First-principles data

Task: estimate the r²SCAN+rVV10 result for orthorhombic SrAlON in #24.
Answer: net spin moment 0.00 μB per atom

Q: What does r²SCAN give for monoclinic SrMnO₃ in #12?
A: The net spin moment is 0.00 μB per atom.

Task: estimate the r²SCAN result for tetragonal Sc₂MgGa₂ in #127.
Answer: bulk modulus B_0 76 GPa

Q: What does r²SCAN give for AlBO3 in P21/c?
A: The E_form is -2.88 eV per atom.

Q: What does HSE give for KAg3TiTe4 in P-43m?
A: The theoretical band gap E_g is 1.99 eV.

Task: estimate the PBE+U result for tetragonal spinel MgMn₂O₄.
Answer: volumetric mass density 4.13 g/cc

Q: What does r²SCAN+U give for CsFeTiO4 in I-4?
A: The volumetric mass density is 3.42 g/cc and the E_hull (compound itself excluded from the hull) is 24 meV/atom.

Task: estimate the r²SCANh result for orthorhombic AgTaS₃ in #63.
Answer: atomic volume 18.6 A^3/atom
When it is measured, the volume is 18.39 Å³/atom (diffraction).

Q: What does r²SCAN+rVV10 give for monoclinic PbNi₃O₆ in #12?
A: The E_form is -1.09 eV per atom.

Task: estimate the HSE result for tetragonal RbClF₄ in #140.
Answer: theoretical band gap E_g 5.53 eV

Q: What does r²SCANh give for hexagonal LiMgP in #186?
A: The atomic volume is 18.0 A^3/atom.

Q: What does GGA-PBE give for orthorhombic TiCuAl in #63?
A: The bulk modulus B_0 is 123 GPa.

Q: What does r²SCAN give for KNiSnO4 in C2?
A: The maximum local moment m_max is 1.61 μB, the net magnetization is 0.00 T and the energetic preference for ferromagnetism over the lowest-lying alternative ordering is -3 meV per magnetic atom.

Q: What does r²SCAN give for orthorhombic TmMg₅Tl₃ in #38?
A: The E_form is -0.15 eV per atom.

Task: estimate the r²SCAN result for NaRhGeO4 in Imma.
Answer: atomic volume 11.3 A^3/atom

Task: estimate the r²SCAN result for orthorhombic CaReO₃ in #62.
Answer: theoretical band gap E_g 1.37 eV